## 1T-tantalum disulfide
r²SCAN+D3(BJ) results
cell length a: 3.362 Å
cell parameter along the c axis: 5.919 Å
measured: a = 3.366, c = 5.898 Å (powder XRD refinement)

## rhombohedral AlFeRu2 (space group R-3m), copper on the iron site, 1 in 8
PBEsol results
cell length a: 4.172 Å
cell parameter along the c axis: 10.22 Å
mean dopant-site bond length (CN = 8): 2.578 Å
change in average atomic volume: -0.068 %

## tetragonal Cu3Ta (space group P4/mmm)
r2SCAN results
cell length a: 2.837 Å
cell parameter along the c axis: 6.521 Å

## tetragonal zinc orthotitanate
r2SCAN results
cell length a: 6.000 Å
cell parameter along the c axis: 8.379 Å
measured: a = 6.007, c = 8.415 Å (powder XRD)

## orthorhombic lanthanum ferrite (space group Pnma), bromine on the oxygen site (5-fold site), 1 in 24
PBEsol results
cell length a: 5.465 Å
lattice parameter b: 7.847 Å
cell parameter along the c axis: 5.500 Å
mean dopant-site bond length (CN = 2): 2.288 Å
change in average atomic volume: 5.989 %

## hexagonal Mo2S8TaTi (space group P-6m2)
rVV10 results
cell length a: 3.289 Å
cell parameter along the c axis: 24.58 Å

## triclinic Au2Cl2Se (space group P-1)
r²SCAN+D3(BJ) results
cell length a: 3.664 Å
lattice parameter b: 7.231 Å
cell parameter along the c axis: 9.149 Å

## monoclinic Ge6SiSn3 (space group Cm), aluminum on the germanium site (site 2 of 6), 1 in 18
r2SCAN results
cell length a: 13.87 Å
lattice parameter b: 4.188 Å
cell parameter along the c axis: 10.29 Å
mean dopant-site bond length (CN = 4): 2.491 Å
change in average atomic volume: 0.195 %

## monoclinic N5V2W3 (space group Cm)
r2SCAN results
cell length a: 7.390 Å
lattice parameter b: 2.824 Å
cell parameter along the c axis: 9.629 Å

## monoclinic titanium diselenide (space group C2/m), indium on the titanium site, 1 in 12
r²SCAN+D3(BJ) results
cell length a: 6.162 Å
lattice parameter b: 3.558 Å
cell parameter along the c axis: 6.579 Å
mean dopant-site bond length (CN = 6): 2.716 Å
change in average atomic volume: 1.499 %

## cubic Fe2Gd (space group Fd-3m), manganese on the iron site, 1 in 16
PBEsol results
cell length a: 7.118 Å
mean dopant-site bond length (CN = 6): 2.512 Å
change in average atomic volume: -0.083 %

## tetragonal Ag2HfZr (space group P4mm), niobium on the zirconium site, 25% Nb
r2SCAN results
cell length a: 3.434 Å
cell parameter along the c axis: 6.565 Å
mean dopant-site bond length (CN = 14): 3.142 Å
change in average atomic volume: -1.550 %

## cubic BiFr3 (space group Fm-3m)
r2SCAN results
cell length a: 9.595 Å
volumetric mass density: 6.602 g/cm3
⟨dNN⟩: 4.155 Å
minimum atomic pair distance r_min: 4.155 Å

## monoclinic Ge5Se5Sn3Te3 (space group Cm)
r²SCAN+rVV10 results
cell length a: 9.322 Å
lattice parameter b: 8.082 Å
cell parameter along the c axis: 12.31 Å

## trigonal GST-147
r²SCAN+rVV10 results
cell length a: 4.269 Å
cell parameter along the c axis: 24.08 Å
measured: a = 4.21, c = 23.65 Å (hexagonal)

## ScIrAu2 (space group P4/mmm)
r2SCAN results
cell length a: 3.973 Å
cell parameter along the c axis: 4.205 Å